According to DFT-LDA, L12 MgAg3 [Pm-3m] has a density of states within about 0.2 eV of the Fermi level of 0.277 states/eV per atom and a mean Fermi velocity of 13.01 10⁵ m/s.
According to MACE-MPA-0+D3(BJ) (machine-learned potential), Li2ReCl6 [R-3] has a formation energy of -1.37 eV per atom.
At the r2SCAN+SOC level, substitutional strontium on the thorium site (Sr_Th) (14-fold site) in Th3Al2 [P4/mbm] (1 out of 18) (remark: doubtful: it includes the strain energy of another functional's geometry) shows a substitution energy of 0.78 eV.
According to DFT (PBE), Ga2AlInO6 [R3] has an electron effective mass of 0.25 electron masses.
At the DFT (PBE) level, a neutral germanium monovacancy (V_Ge) in SrCu2Ge2 [I4/mmm] (25-atom simulation cell) shows a density of states within about 0.4 eV of the Fermi level of 0.364 states/eV per atom.
At the DFT (PBEsol) level, substitutional carbon on the phosphorus site (C_P) in B1 indium phosphide (1 out of 16) shows a density of states within about 0.4 eV of the Fermi level of 0.422 states/eV per atom.
According to DFT (PBE), the (010) surface of WMoGeSi3 [Amm2] (9.2 Å film) has a mean distance to the nearest neighbour of 2.548 Å, a distance between the film's outermost nuclei of 7.419 Å and a shortest distance between two atoms of 2.513 Å.
According to DFT (PBEsol), PdPt3Ge2Si2 [Pm] has a formation energy of -0.61 eV per atom.
According to DFT (r2SCAN), N substituting for O in rutile SnO2 [P42/mnm] (1 in 32) has a substitution energy of 4.59 eV.
At the DFT (PBE) level, the (11-20) surface of Nb4C2PS [P-6m2] (5.0 Å film) shows a surface energy of 2.05 J/m².
According to r2SCAN+D3(BJ)-ATM, a sheet of Sn3Se2S4 [P-1] (2 layers) (remark: doubtful) has an electron effective mass of 0.37 electron masses.
According to MACE-MPA-0 (machine-learned potential), InGa4P3As2 [R3m] has a volume of 23.1 Å³ per atom.
At the DFT (PBE) level, the (010) surface of FeB4 [Pnnm] (5.3 Å film) (remark: doubtful: it includes the strain energy of another functional's geometry) shows a surface energy of 3.70 J/m².
At the HSE06@PBE level, the (100) facet of In3P2As [I-4m2] (thickness t = 6.4 Å) shows a theoretical band gap of 1.18 eV.
At the DFT (PBEsol) level, WMoO6 [P21] shows a volume of 13.7 Å³ per atom.
According to EAM (force field), Fe2CoAl [P4/mmm] (remark: doubtful: it relaxed to a cell whose proportions differ from the given one's by over 8%) has a lowest optical phonon at the zone centre (negative if imaginary) of 188.3 cm⁻¹.
At the DFT (PBEsol) level, a neutral Bi interstitial in CaZn2AsBi [P3m1] (30-atom cell) shows a density of states within about 0.4 eV of the Fermi level of 0.178 states/eV per atom.
At the DFT (PBEsol) level, Ge substituting for Ga in zinc-blende GaP [F-43m] (1 in 16) shows a lattice constant a of 5.442 Å, a mean distance from the doped site to its 4 nearest neighbours of 2.381 Å and a change in volume per atom of 0.265 %.
At the MACE-MPA-0 (machine-learned potential) level, MoPb2 [P6_422] shows a lowest optical phonon at the zone centre (negative if imaginary) of 41.12 cm⁻¹.
At the DFT (PBEsol) level, SnP3 [R-3m] shows a density of states within about 0.2 eV of the Fermi level of 0.235 states/eV per atom.
According to PET-OMat-S (machine-learned potential), Mg4S3Te [P3m1] has a volume of 25.6 Å³ per atom.
According to WC, a (100) film of Y2O3 (about 11 Å thick, with Se for the outermost O) has an ionization energy of 4.70 eV.
According to PBE+D3(BJ), a sheet of Sb4SSeTe4 [Pm] (2 layers) (remark: doubtful) has an ionization energy of 5.46 eV.
According to RPBE, a (0001) slab of Ru2Ir (parent-cubic {111} orientation, thickness of about 13 Å, with replacement of the outermost ruthenium by iron) has a density of states within about 0.2 eV of the Fermi level of 1.202 states/eV per atom, a spin polarisation near the Fermi level of -32.25 % and a largest spin moment on one atom of 2.835 μB.
At the DFT (PBEsol) level, a neutral tellurium monovacancy (V_Te) (next to 1 Sn and 2 Zr) in a sheet of ZrSnTe4 (36-atom host supercell, chemical potentials taken from the elemental phases) (remark: doubtful: it includes the strain energy of another functional's geometry) shows a formation energy of 0.63 eV.
At the DFT (PBEsol) level, In2AlGaAsSb3 [Amm2] shows a mean distance from Al to its 4 nearest neighbours of 2.647 Å.
At the HSE06@PBE level, a sheet of 3R-WS2 [R3m] (3 layers) shows a theoretical band gap of 1.77 eV. Experimentally, WS2 (R3m) has an optical gap of 1.95 eV (film, 1 layer, 295 K, micro-photoluminescence peak).
At the PBE+D3(BJ) level, substitutional chlorine on the sulfur site (Cl_S) in Be3CS [P3m1] (ε_biaxial = -1.2%, strain plane (0001) in the ordered-cell basis, Cl doping level 25%) shows a lattice constant a of 3.085 Å, a lattice constant c of 6.694 Å, a mean distance from the doped site to its 3 nearest neighbours of 2.172 Å and a change in volume per atom of 12.24 %.
At the PET-OMAD-S+D3(BJ) (machine-learned potential) level, In2AlGaP2As2 [Fmm2] shows a transverse speed of sound in a polycrystal of 2.566 km/s and an elastic Debye temperature of 298.9 K.
According to DFT (PBE), a neutral In vacancy (site 1 of 2) in In2ScN3 [Cmc21] (24-atom cell) has a mean outward shift of the defect site's first shell of neighbours of 0.241 Å and a largest shift of a host atom of 0.282 Å.
According to DFT (PBE), Li2MgMn3O8 [R-3m] has a magnetic moment of 0.64 μB per atom. Experiment gives Li2MgMn3O8 (P4332) a net moment of 0.643 μB/atom (roughly, at 1.8 K, by magnetisation measurements, on a polycrystal).
At the DFT (PBE) level, SiGe7 [P-43m] shows a volume of 23.6 Å³ per atom.